InAl3P2As2 (Pmm2) by HSE06@PBE -> calculated VBM–CBM gap 1.80 eV
CaZnFe4O8 (R3m), -4.5% uniaxial strain along [1-100] by PBE -> calculated VBM–CBM gap 0.00 eV
BN (Fmm2), +1.2% biaxial strain in the (010) plane by HSE06@PBE -> calculated VBM–CBM gap 4.59 eV; vs lab value: unstrained BN (hexagonal, P63/mmc): band gap 5.95 eV
NaSnP (P6_3mc, #186), +1% isotropic strain within the (10-10) plane by HSE06 -> calculated VBM–CBM gap 1.04 eV; vs lab value: unstrained NaSnP (P63mc): band gap 0.95 eV (powder, diffuse reflectance)
HfNiSi (F-43m, #216), pressurized to 4 GPa by PBEsol -> calculated VBM–CBM gap 0.75 eV
ordered Sn0.5GeSi1.5N4 (C2, #5), +1% isotropic strain within the (001) plane by HSE06@PBE -> calculated VBM–CBM gap 3.70 eV
CdHgZn2S4 (P3m1), +3% biaxial strain in the (0001) plane by PBEsol+D3(BJ) -> calculated VBM–CBM gap 0.89 eV
BiAlPAs (Pmm2) by HSE03 -> calculated VBM–CBM gap 0.00 eV
lithium chromium oxide (LiCrO2) (C2/m, #12) by HSE06 -> calculated VBM–CBM gap 4.72 eV
YLuO3 (P3m1, #156), +1.5% isotropic strain within the (0001) plane by LAK -> calculated VBM–CBM gap 4.77 eV
In3Na5O4 (Pmm2, #25), +1% axial strain along [010] at fixed cross-section by PBE -> calculated VBM–CBM gap 0.00 eV
alpha-germanium nitride, pressurized to 16 GPa by PBEsol -> calculated VBM–CBM gap 2.95 eV
cubic Sr2CdWO6, pressurized to 2 GPa by LDA -> calculated VBM–CBM gap 2.87 eV
yttrium scandate (YScO3) (Pm-3m, #221) by PBE -> calculated VBM–CBM gap 2.36 eV; vs lab value: YScO3 (amorphous): band gap 6.0 eV (film)
SiWO5 (I4mm), at 1.5 GPa by vdW-DF2 -> calculated VBM–CBM gap 1.48 eV
cadmium dolomite (Mg0.5Cd0.5CO3), ε_biax = -1.5% in the (0001) plane, all other strains zero by HSE06@PBE -> calculated VBM–CBM gap 5.56 eV